Calculated properties

LaCo₂AsN(100) (Cmcm), 7.5-Å-thick slab | HSEsol | largest spin moment on one atom: 1.882 μB
HfZr3Pd2 (P4mm), In substituting for Pd (next to 8 Zr), 1 in 8 | PET-OMAD-S (machine-learned potential) | substitution energy: 1.06 eV
Al₅Si(101̄0) (P6̄2m), 16.9-Å-thick slab | hybrid DFT (HSE06) (remark: doubtful: it includes the strain energy of another functional's geometry) | surface energy: 1.02 J/m2
MgZrPdCu(110) (F4̄3m), 6.8-Å-thick slab | DFT-LDA | work function: 3.98 eV
NaInGe (F-43m), neutral Ge interstitial, 24-atom cell | DFT-LDA | density of states within about 0.4 eV of the Fermi level: 0.221 states/eV per atom
tetragonal BaO₂ (I4/mmm) | PET-OMat-S (machine-learned potential) | volume: 17.3 Å³/atom [experiment: volume 16.33 Å³/atom (diffraction)]
VRh₂Ga (P4/mmm) | r2SCAN-L | density of states within about 0.2 eV of the Fermi level: 0.667 states/eV per atom | mean Fermi velocity: 4.445 10⁵ m/s
Hf₂TaMoSi₂(110) (Pmc2₁), 9.7-Å-thick slab | DFT (PBEsol) | work function: 3.31 eV
In₅PAs₂Sb₂(100) (Imm2), 4.4-Å-thick slab | hybrid DFT (HSE06) | computed band gap: 2.04 eV
TiV₅(100) (Cmmm), 10.8-Å-thick slab | DFT (PBEsol) | work function: 4.79 eV
YB₆ (Pm3̄m) | r2SCAN+rVV10 | density of states within about 0.4 eV of the Fermi level: 0.117 states/eV per atom
WPd₃, (100)-oriented slab, ~9 Å thick ({0001} of the parent hexagonal lattice), outermost Pd replaced by Au | hybrid DFT (HSE06) | computed band gap: 0.00 eV
IrIn₃(110) (Pnma), 5.5-Å-thick slab | hybrid DFT (HSE06) (remark: doubtful: it includes the strain energy of another functional's geometry) | surface energy: 0.90 J/m2
ScRu3Sn2 (P-3m1), (10-10) surface, 7.8 Å film | hybrid DFT (HSE06) (remark: doubtful: it includes the strain energy of another functional's geometry) | surface energy: 2.29 J/m2
MnCuSn₂S₆ (Pm) | vdW-DF | density of states within about 0.4 eV of the Fermi level: 0.278 states/eV per atom | spin polarisation near the Fermi level: 14.74 % | largest spin moment on one atom: 3.923 μB
La4Pd2Ag5 (P2/m), (100) surface, 14.8 Å film | HISS | computed band gap: 0.00 eV
V₃Mo₄ (R3̄), Cr_Mo (next to 2 Mo and 6 V), sublattice concentration 1/16 | DFT (r2SCAN) | lattice constant a: 11.47 Å | lattice constant c: 5.295 Å | mean distance from the doped site to its 8 nearest neighbours: 2.629 Å | change in volume per atom: -0.975 %
CaInAlS₄ (Cmcm), Ca_In (q = 0), 28-site supercell, all Δμ = 0 relative to the elemental phases | DFT (PBEsol) | formation energy: -1.56 eV
Ca₇Mg₂N₆ (C2/m), O_N (5-fold site), sublattice concentration 1/12 | hybrid DFT (HSE06) | lattice constant a: 6.056 Å | lattice constant b: 12.60 Å | lattice constant c: 6.400 Å | mean distance from the doped site to its 5 nearest neighbours: 2.377 Å | change in volume per atom: -0.096 %
NbW₃Mo₂(110) (Imma), 4.0-Å-thick slab | SevenNet-l3i5 (machine-learned potential) | surface energy: 3.89 J/m2
Cd₄Se₃Te (Pm), Vac_Se (q = 0) (site 3 of 3), 32-atom supercell | DFT (r2SCAN) | computed widest gap near the Fermi level: 1.458 eV | computed gap between filled and empty levels: 1.458 eV
Cr₁₂Pd₃Rh (Fm3̄) | DFT (r2SCAN) | computed band gap: 0.00 eV
Cs₃AgO (P6₃/mmc) | WC | computed band gap: 1.45 eV
Ga₇P₂As₂Sb₃ (P1), Al_Ga (next to 4 Sb), sublattice concentration 1/14 | BLYP+D3(BJ) (remark: doubtful: it includes the strain energy of another functional's geometry) | substitution energy: -0.20 eV